DFT results

crystal, space group, case, experiment, functional, remark, result
CuPN2, I-42d, -, -, TM, -, volume 10 Å^3/atom
Cd2BiSbO6, #148, -, -, DFT-HSE06, without LO-TO splitting, highest optical phonon frequency at Γ 690 cm^-1
BeCd3Se2Te2, #25, -, -, SevenNet-l3i5 (machine-learned potential), -, lowest optical phonon frequency at Γ (imaginary shown as negative) 27.21 cm^-1
Sr2HgO3, #166, -, -, DFT-r2SCAN, -, "lowest optical phonon frequency at Γ (imaginary shown as negative) 74.92 cm^-1; average lattice thermal conductivity at room temperature 6.071 W/(m K); lattice thermal conductivity perpendicular to the c axis at room temperature 5.410 W/(m K); phonon thermal conductivity along the c-axis at room temperature 7.392 W/(m K); isotopically pure lattice thermal conductivity κ_pure at room temperature, averaged over x, y and z 6.111 W/(m K)"
MoNb2AlC2, P3m1, -, -, PET-OMat-S (machine-learned potential), -, bulk modulus B 195 GPa
Mg4Sn3GeP8, #1, -, -, DFT-PBEsol, -, volume 24 Å^3/atom
RuIr2Si2, #164, -, -, DFT-PBEsol, -, volume 14 Å^3/atom
GaAl4N5, #87, -, -, DFT-r2SCAN, -, volume 8 Å^3/atom
ilmenite CdSnO3, -, +0.75% uniaxial strain parallel to [11-20], -, DFT-PBEsol, doubtful, average electronic part of the relative permittivity 5.022; directionally averaged long-wavelength refractive index 2.241
YNiAuZn, R3m, -, -, DFT-PBEsol, -, volume 18 Å^3/atom
W4Se3S3Te2, P1, -, -, rVV10, doubtful: it relaxed to a cell whose proportions differ from the given one's by over 8%, ΔE_f -0.5 eV per atom
K7NaSe4, #215, -, -, PET-OMAD-S (machine-learned potential), -, G_VRH 7.63 GPa; Young's modulus (Voigt–Reuss–Hill average) 20.04 GPa; Γ-point frequency of the computational cell's topmost phonon branch 152.7 cm^-1; ΔH_mix relative to Na2Se (Fm-3m) and K2Se (Fm-3m) 14.69 meV/atom; ν (Hill average) 0.313; v_L (polycrystal) 3.425 km s⁻¹
Sr2PdPtH8, C2/m, -, -, DFT-r2SCAN, -, ρ 5.439 g/cm³; nearest-neighbor distance averaged over all atoms 1.808 Å; a-axis lattice constant 8.220 Å; lattice parameter b 4.981 Å; unit-cell parameter c 8.227 Å; lattice parameter β (conventional cell) 118.5 degrees
Hf2Pd2LiAg, #38, -, -, DFT-r2SCAN, -, mean density of states in a window of roughly ±0.2 eV centred on E_F 0.337 states/eV per atom
Rb5CuSb2, #166, -, -, PET-OMat-S+D3(BJ) (machine-learned potential), -, elastic constant C44 3.45 GPa; ν (Hill average) 0.308
GeCu2O4, #70, -1% biaxial strain parallel to (110), "unstrained GeCu2O4 (I41/amd): ordered moment = 0.89 μB (for Cu, 2 K, neutron powder diffraction)", DFT-r2SCAN, -, maximum local spin moment 0.689 Bohr magnetons; strain energy per atom 1.127 meV/atom; mean in-plane stress σ_∥ (positive = tensile) -1.678 GPa
HfZrPt2Ga4, #38, under 16 GPa pressure, -, DFT-HSE06, -, mean density of states in a window of roughly ±0.2 eV centred on E_F 0.241 states/eV per atom
hexagonal InGaO3, -, under 3 GPa pressure, -, SevenNet-l3i5 (machine-learned potential), -, lowest optical phonon frequency at Γ (imaginary shown as negative) 81.74 cm^-1
CdSnBi2, I-42d, -, -, PET-OMAD-S (machine-learned potential), -, bulk modulus B 36 GPa
BaCaAu2Sb2, #164, -, -, PET-MAD-S 1.6 (machine-learned potential), -, elastic constant C44 25.67 GPa; ν (Hill average) 0.266; v_L (polycrystal) 3.435 km s⁻¹; transverse elastic wave velocity in the polycrystal 1.941 km s⁻¹; Θ_D (elastic) 211.0 K
AlBN2, #160, +0.8% uniaxial strain parallel to [0001], -, DFT (LDA), -, strain energy per atom 1.060 meV/atom; uniaxial stress (tension positive) 5.278 GPa
Cs2SrMg2S4, #12, +1.6% biaxial strain parallel to (001), -, DFT-HSE06, -, maximum distance from S to its first-shell neighbors 2.523 Å; strain along the (001) plane normal -0.841 %
SnCl3Br, #31, under 4.5 GPa pressure, -, r²SCAN+D3(BJ), -, volume 25 Å^3/atom
Cs2VI3F, #71, +3% uniaxial strain parallel to [010], -, DFT-HSE06, -, maximum distance from V to its first-shell neighbors 2.138 Å; mean lateral strain ε_lat -0.557 %